compound & space group & system & functional & volume [Å³/atom] & experiment \\
\hline
cubic Nb & Fd-3m & - & GGA-PBEsol & 18.2 & Nb (Im-3m): volume = 18.56 Å³/atom (diffraction) \\
tetragonal K2MgI4 & I4/mmm & - & LAK & 42.4 & - \\
CsK5Bi2 & P3m1 & - & r²SCAN & 47.5 & - \\
rutile TiO2 & P42/mnm & - & N12-SX & 10.3 & volume = 10.39 Å³/atom (diffraction) \\
orthorhombic TaTi3C4 & Cmmm & - & GFN1-xTB (tight binding) & 9.2 & - \\
monoclinic NaO3 & P21 & - & r²SCAN & 13.0 & NaO3 (Imm2): volume = 13.33 Å³/atom (diffraction) \\
orthorhombic BaPtO3 & Cmcm & - & r²SCAN & 13.8 & - \\
monoclinic Ag2ZnSiSe2S2 & C2 & - & r²SCAN & 22.4 & - \\
M'-LuTaO4 & P2/c & -1.2% isotropic strain within the (100) plane & GGA-PBEsol & 11.5 & unstrained LuTaO4 (P2/c): volume = 11.92 Å³/atom (diffraction) \\
trigonal BaCu2Se2 & P-3m1 & - & HSE & 23.1 & BaCu2Se2 (Pnma): volume = 21.78 Å³/atom (diffraction) \\
Ti4PAsBiSb & P2/m & - & r²SCAN & 19.2 & - \\
rhombohedral Ni3Zn3Ga & R-3m & - & r²SCAN & 12.9 & - \\